Task: estimate the r²SCAN result for InCo4Fe3 (Im-3m, #229).
Answer: largest atomic magnetic moment 3.10 μ_B, μ_0M_s 1.76 T, Fermi-level spin polarization magnitude 78 % and magnetic energy difference ΔE = E_other − EFM (lowest-energy other order) 180 meV per magnetic atom

Q: What does r²SCAN give for RhSCl (P3m1, #156)?
A: The elastic shear modulus is 16 GPa and the elastic modulus (E) is 40 GPa.

Q: What does GGA-PBEsol give for Ni3Ca4LiN4 (Pccm, #49)?
A: The elastic shear modulus is 51 GPa and the elastic modulus (E) is 130 GPa.

Q: What does r2SCAN+rVV10 give for Ni2ZrS4 (I41/a)?
A: The V/N is 16 Å3/atom.

Q: What does r²SCAN give for Fe10Mo2Sm (Immm, #71) (remark: 4f moments left out)?
A: The net spin moment is 1.8 μB/atom.
Measurements on Fe10Mo2Sm (alloy, I4/mmm) find a saturation moment per atom of 1.045 μB (4.2 K, magnetization against field).

Q: What does HSE give for ScLiGeS4 (Pnma, #62)?
A: The calculated bandgap energy is 2.3 eV.

Q: What does r2SCAN+rVV10 give for AsF3 (Ama2)?
A: The mass per unit volume is 3.58 g/cc and the cohesive energy is 3.72 eV per atom.

Q: What does r²SCAN give for the (041) surface of YCo4Si (Cmmm)?
A: The work function is 4.0 eV.

Task: estimate the G0W0 from HSE06 with spin-orbit coupling result for SbAs (R-3m) (start: HSE06).
Answer: energy margin of the topological classification (G0W0) 0.39 eV, signed inversion gap at the G0W0 level (negative when bands are inverted) -1.97 eV and lasting inversion energy E_inv at the G_0W_0 level -0.39 eV

Task: estimate the r2SCAN+U result for In2MgGeO6 (R3, #146).
Answer: net spin moment 0.0 μB/atom

Q: What does r2SCAN+U give for Cr6La6O17 (C2, #5)?
A: The V/N is 12 Å3/atom.

Q: What does r2SCAN+U give for NaNiMn12Fe3W6O36 (P1)?
A: The ΔEf is -2.1 eV per atom.

Q: What does r2SCAN+DMFT at 600 K with a fixed double counting give for Ru3Co (P-3m1, #164) (double counting: fixed, bands: r2scan, kelvin: 600)?
A: The magnetic-ion contribution to the states at the poorer edge of the DMFT gap (0 if there is no gap or a wide band sets it) is 0.00 %.

Task: estimate the r²SCAN result for FeSi-type ruthenium monosilicide (P213, #198).
Answer: calculated minimum vertical gap between the valence and conduction bands 0.40 eV
When it is measured, the band gap is 0.26 eV (electrical transport).

Task: estimate the r2SCAN+rVV10 result for xenon(II) bromide (XeBr2) (P21/c, #14).
Answer: V/N 42 Å3/atom

Q: What does r2SCAN+rVV10 give for Mo3Sn2O8 (R3m, #160)?
A: The V/N is 15 Å3/atom.

Q: What does r²SCAN give for D8m pentavanadium trisilicide?
A: The net spin moment is 0.0 μB/atom.

Q: What does r²SCAN give for Cr3V2Si (P4/nmm, #129)?
A: The largest atomic magnetic moment is 2.08 μ_B, the μ_0M_s is 0.59 T and the Fermi-level spin polarization magnitude is 77 %.

Task: estimate the r²SCAN result for a Co2LuCaC2(103) slab (P-4m2, #115).
Answer: γ_surf 1.8 J/m²

Task: estimate the r²SCAN result for RuBa3O5 (C2/m, #12) (remark: the magnetic order is undecided).
Answer: largest atomic magnetic moment 1.09 μ_B, μ_0M_s 0.16 T, Fermi-level spin polarization magnitude 100 % and magnetic energy difference ΔE = E_other − EFM (lowest-energy other order) 0.0 meV per magnetic atom

Q: What does r2SCAN+U+rVV10 give for TiCu2O4 (P2/m, #10)?
A: The ΔEf is -1.9 eV per atom.

Task: estimate the r2SCAN+rVV10 result for RuAu2Se3 (P21, #4).
Answer: ΔEf -0.1 eV per atom

Q: What does r²SCAN give for Ga3BeCu4Sc4Li3 (R3m, #160)?
A: The ΔEf is -0.3 eV per atom.

Task: estimate the HSEsol result for ZnRb2Sb2Te5 (P21/m, #11).
Answer: net spin moment 0.0 μB/atom